compound, symmetry, case, expt., functional, remark, result
MgZn2O3, "I4/mmm, #139", -1.6% biaxial strain in the (001) plane, "MgZn2O3 (alloy, P63mc): band gap 3.99 eV (film, optical transmission)", B1WC, -, computed lowest direct band-gap energy E_dir 4.225 eV
ZrNb4, "C2/m, #12", -, -, PBEsol, -, volume 18.3 Å³ per atom
Bi2Te2O7, "C2/m, #12", -, -, r2SCAN+rVV10, doubtful, harmonic mean of the directional hole effective masses 1.595 mₑ
HfZrPd4, Cmmm, -, -, HSE06, -, computed energy gap 0.00 eV
ordered Bi2Se0.5Te2.5, "C2/m, #12", -, -, r2SCAN+D3(BJ), -, harmonic mean of the directional hole effective masses 0.176 mₑ; frequency of the highest optical mode at Γ in the computed cell 150.7 cm⁻¹
Ge2Bi2Te3Se3, Cm, -, -, LDA, -, volume 29.2 Å³ per atom
BaScNi2Si2, "P4mm, #99", -, -, vdW-DF3-opt2, -, computed energy gap 0.00 eV
indium(III) telluride, "I41md, #109", -, In2Te3 (F-43m): volume 35.18 Å³/atom (diffraction), PET-OMAD-S (machine-learned potential), -, volume 40.6 Å³ per atom
Hf4AlPb, "I422, #97", -, -, MS-B86bl, -, volume 21.4 Å³ per atom
SrSnSO6, P312, -, -, DSH, -, computed lowest direct band-gap energy E_dir 6.684 eV
CdZn2Te3, "P3m1, #156", -, -, PET-OMat-S+D3(BJ) (machine-learned potential), -, volume 30.3 Å³ per atom
Al2SnSe, "I-42d, #122", +1% biaxial strain in the (110) plane, -, r2SCAN, -, lowest zone-centre optic mode frequency (negative when imaginary) 72.87 cm⁻¹; average high-frequency dielectric constant 11.21; direction-averaged n(0) 3.347
Re3SnGe2, "P6/mmm, #191", -, -, r2SCAN, -, volume 18.1 Å³ per atom
Rb2PdS2, "Immm, #71", on the lattice of K2PdS2, -, r2SCAN+D3(BJ), without LO-TO splitting, highest phonon wavenumber at q = 0 (without LO–TO splitting) 346 cm⁻¹
CaBi2, "P21/m, #11", on the lattice of CaSb2, -, r2SCAN, "doubtful: a control may not isolate what it is meant to, or may not be quite as described", DOS within ~0.2 eV of EF 0.287 states/eV per atom
Gd2MnFe2, "Immm, #71", -, -, PBEsol, without LO-TO splitting, highest phonon wavenumber at q = 0 (without LO–TO splitting) 229 cm⁻¹
EuCu2Sn2, "C2/m, #12", on the lattice of CaCu2Sn2, -, r2SCAN, without LO-TO splitting, highest phonon wavenumber at q = 0 (without LO–TO splitting) 214 cm⁻¹
CsNaLiLaI6, "R3, #146", -, -, TASK, doubtful, harmonic mean of the directional hole effective masses 1.744 mₑ
MgCdSeTe, R3m, at 4 GPa, -, r2SCANh, -, computed lowest direct band-gap energy E_dir 2.165 eV
RbTcF6, "Fm-3m, #225", +3% biaxial strain in the (110) plane, -, r2SCAN+rVV10, -, strain-induced change in total energy 2.480 meV/atom; average in-plane stress (tensile positive) 0.475 GPa
Ru2Co3, "C2/m, #12", -, -, HSEsol, -, computed energy gap 0.00 eV
damiaoite (PtIn2), -, +2.4% biaxial strain in the (111) plane, -, LDA, -, DOS within ~0.2 eV of EF 0.378 states/eV per atom; avg. Fermi velocity vF 11.32 10⁵ m/s; average in-plane stress (tensile positive) 3.515 GPa
CuGeBi, "F-43m, #216", -, -, HSE06, -, lowest zone-centre optic mode frequency (negative when imaginary) 33.19 cm⁻¹
ordered Mg0.5Hg0.5S, "R3m, #160", at 4 GPa, -, r2SCAN, -, computed energy gap 1.27 eV
TiWNi2Zn2, "P-3m1, #164", -, -, r2SCAN, -, computed energy gap 0.00 eV
ordered CdMnSe0.5Te1.5, "P3m1, #156", on the lattice of Cd2Zn2SeTe3, -, LDA, -, DOS within ~0.2 eV of EF 0.317 states/eV per atom; spin polarisation of the electronic states near the Fermi level -82.14 %; maximum spin magnetic moment on a single atom 4.162 μ_B
KLi2Sb, "R-3m, #166", -, -, r2SCAN, -, volume 27.9 Å³ per atom
Be4Se3O, "P-43m, #215", -, -, r2SCAN, -, enthalpy of formation -1.16 eV/atom
MgZnCd2S3Se, Cm, -, -, vdW-DF-C09, -, volume 23.6 Å³ per atom
Sr2Ag2Al, "Immm, #71", -, -, PET-OMAD-S (machine-learned potential), -, arithmetic mean of the Voigt and Reuss shear moduli 17.89 GPa; Hill-averaged Young's modulus 46.77 GPa; VRH Poisson's ratio 0.307; vL (polycrystal) 3.480 km s⁻¹; transverse elastic wave velocity in the polycrystal 1.836 km s⁻¹; elastic-constant Debye temperature TD 205.9 K
Sr3SnO4, "Amm2, #38", -, -, vdW-DF2, without LO-TO splitting, highest phonon wavenumber at q = 0 (without LO–TO splitting) 359 cm⁻¹
In4BN2Sb3, "R3m, #160", -, -, r2SCAN+D3(BJ)-ATM, -, volume 22.4 Å³ per atom